TiAg5 (P4/mmm); r²SCAN; calculated band-gap energy: 0.0 eV
Ge3SSe2Te3 (P3m1); HSE06; calculated band-gap energy: 0.0 eV
Cu3CS4 (I-42m), +1% uniaxial strain along [001], other dimensions held; HISS; calculated band-gap energy: 0.0 eV
ordered ScSe0.2S0.8 (Immm), -1.5% uniaxial strain along [100]; r²SCAN; calculated band-gap energy: 0.0 eV
C5FeO5 (C2/c), at 2 GPa; N12-SX; calculated band-gap energy: 4.7 eV
B2 CoFe (Pm-3m); PBEsol+SOC; calculated band-gap energy: 0.0 eV [experimental value: CoFe (phase not stated): band gap 0 eV (metallic, no gap)]
KCu2PO4 (I-42m); PBEsol; calculated band-gap energy: 0.3 eV
NbWAl2Rh2 (Imm2), on the lattice of NbWRu2Rh2; HSEsol; calculated band-gap energy: 0.0 eV
GaAl4NAs4 (Imm2); HSE06; calculated band-gap energy: 0.5 eV
BaAg2GeSe3S (Cm), -0.75% biaxial strain in the (010) plane; PBEsol; calculated band-gap energy: 0.0 eV
Bi2SbS2 (C2/m), +4.5% biaxial strain in the (001) plane; HSE06; calculated band-gap energy: 0.7 eV
CoCu4Al2 (R-3m); r²SCAN; calculated band-gap energy: 0.0 eV
Cu (copper) (Im-3m); rSCAN; calculated band-gap energy: 0.0 eV [experimental value: Cu (phase not stated): band gap 0 eV (a metal, no gap)]
Pt3CuAl2 (P3m1); r²SCAN; calculated band-gap energy: 0.0 eV
wolframite-type nickel molybdate, -2% biaxial strain in the (001) plane; evGW0@r2SCAN; calculated band-gap energy: 3.0 eV [experimental value: unstrained NiMoO4 (P2/c): band gap 1.7 eV (polycrystal, 295 K, optical reflectance edge)]
Li2LaYS4 (I-4m2); HSE06; calculated band-gap energy: 3.1 eV
Sn4SiCGe4 (P1), +1% biaxial strain in the (001) plane, other dimensions held; HSE06; calculated band-gap energy: 0.2 eV
InTa3Bi5 (P6/mmm); HSE06; calculated band-gap energy: 0.0 eV
La2Ru3CoZn4 (P-4m2); HSE12s; calculated band-gap energy: 0.0 eV
Hf2PtSe6 (R-3); HSE06+D3(BJ); calculated band-gap energy: 1.3 eV
CSe2 (P42/mnm); HISS; calculated band-gap energy: 3.5 eV
scheelite SrWO4 (I41/a), +1.5% shear strain between [001] and [100]; HSE06; calculated band-gap energy: 6.0 eV
Ag2CO3 (P21/m), +2% uniaxial strain along [001]; HSE06; calculated band-gap energy: 2.1 eV [experimental value: unstrained Ag2CO3 (monoclinic, P21/m): band gap 2.5 eV]
BaW7O9 (P4/mmm); optB88-vdW; calculated band-gap energy: 0.0 eV
ScAu3O6 (P-1); HSE06; calculated band-gap energy: 2.5 eV
Ca2AlBiO6 (I4/m); OFR2; calculated band-gap energy: 1.5 eV
GaSb3P3As (Pm); PBEsol; calculated band-gap energy: 0.0 eV
NaAs3O4Br2 (Amm2); DD-RSH-CAM+SOC; calculated band-gap energy: 2.5 eV
Cs2Ca2PAs (I-4m2); PBEsol; calculated band-gap energy: 1.6 eV
ordered Si0.5Ge0.4Sn0.1 (Imm2); GW (G₀W₀@HSE06); calculated band-gap energy: 0.7 eV
Li9Mg2ZnO3 (P-3m1); HSE06; calculated band-gap energy: 0.0 eV
InSe (indium monoselenide) (P41212); r²SCAN; calculated band-gap energy: 2.0 eV [experimental value: InSe (γ, R3m): band gap 1.26 eV (single crystal, 300 K, direct)]